Computed values

tetragonal Ga1 Li1 S4 Zn2 (I-42m), ε_biax = -0.8% in the (100) plane by B1WC -> calculated Eg (direct) 3.561 eV
monoclinic Au2 Cl1 I5 Na4 (C2/m) by TASK -> calculated Eg (direct) 1.948 eV
triclinic Sr2 Te3 (P-1) by HSE -> calculated Eg (direct) 1.363 eV
Ba3Y4O9 (R3), +2% biaxial strain in the (10-10) plane, other dimensions held by GGA-PBEsol -> calculated Eg (direct) 3.317 eV [experiment: unstrained Ba3Y4O9 (R3): band gap 5.59 eV (powder, diffuse reflectance)]
CaTaNO2 (P4/mmm) by GGA-PBEsol -> calculated Eg (direct) 0.352 eV [experiment: CaTaNO2 (Pnma): optical gap 2.48 eV (powder, 298 K, approximate absorption onset, UV-Vis reflectance)]
monoclinic dibarium pyrophosphate (C2/m) by HSE -> calculated Eg (direct) 6.721 eV, hole effective mass (harmonic mean over directions) 2.819 m_e, median optical transition energy 14.09 eV
germanium disulphide-II by HSE -> calculated Eg (direct) 3.978 eV
monoclinic Bi1 I2 (C2/m) by M06-SX -> calculated Eg (direct) 1.485 eV
2H β-gallium monoselenide by HSE06+D3 -> calculated Eg (direct) 1.949 eV [experiment: smallest direct gap 1.97 eV (powder, diffuse reflectance)]
tetragonal Ge1 O8 Si1 Ti2 (I-4m2), at the lattice parameters of Hf2SiGeO8 by GGA-PBEsol -> calculated Eg (direct) 2.364 eV
monoclinic Ge2 La1 Mo2 O16 Y3 (C2), ε_biax = +3% in the (010) plane by SOGGA11-X -> calculated Eg (direct) 5.812 eV
monoclinic C2H4P4 (Cc), under an applied pressure of 3 GPa by HSEsol -> calculated Eg (direct) 2.009 eV, hole effective mass (harmonic mean over directions) 1.131 m_e
Cs2SrTe2O8 (R-3m), on the lattice of Cs2SrSe2O8 by HSE -> calculated Eg (direct) 4.862 eV
triclinic C7H10N2O2 (P-1), under an applied pressure of 6 GPa by HSE06+D3(BJ) -> calculated Eg (direct) 5.558 eV
trigonal silicon(IV) selenide (P-3m1), ε_biax = +1.5% in the (0001) plane by DFT-LDA -> calculated Eg (direct) 1.070 eV
tetragonal Ca4 S1 Sb2 (I-42d), (001) plane strained biaxially by +1%, remaining dimensions unchanged by HSE12s -> calculated Eg (direct) 1.750 eV
ZrSnS4 (P-4m2), -3% uniaxial strain along [001], other dimensions held by HSE -> calculated Eg (direct) 1.847 eV, energy relative to the unstrained structure 4.814 meV/atom, uniaxial stress (tension positive) -2.086 GPa
cubic Br6 Cs2 K1 Y1 (Fm-3m), ε_biax = +2.4% in the (001) plane by HSE -> calculated Eg (direct) 5.353 eV, energy relative to the unstrained structure 4.555 meV/atom, average in-plane stress (tensile positive) 0.702 GPa
Mg2Cd3ZnO6 (P2/m), -1.5% uniaxial strain along [010] by r²SCAN -> calculated Eg (direct) 1.342 eV
monoclinic As1 F1 O1 (Cc), (100) plane strained biaxially by +3%, remaining dimensions unchanged by HSE06+D3 -> calculated Eg (direct) 5.641 eV, hole effective mass (harmonic mean over directions) 1.649 m_e
In4Ga2Se5S (P3m1) by HSE06+D3 -> calculated Eg (direct) 1.343 eV, hole effective mass (harmonic mean over directions) 0.327 m_e
stibnite Sb2S3 (Pnma), +1.5% shear strain between [001] and [010] by CAM-B3LYP -> calculated Eg (direct) 4.516 eV [experiment: unstrained Sb2S3 (Pnma): smallest direct gap 1.72 eV (single crystal, optical absorption)]
monoclinic Cd1 I2 O2 Sr2 (C2/m) by RS-DDH -> calculated Eg (direct) 4.859 eV
SnSe2 (R-3m) by TM -> calculated Eg (direct) 0.677 eV [experiment: SnSe2 (CdI2 type (C6), P-3m1): smallest direct gap 1.62 eV (direct transition, optical absorption)]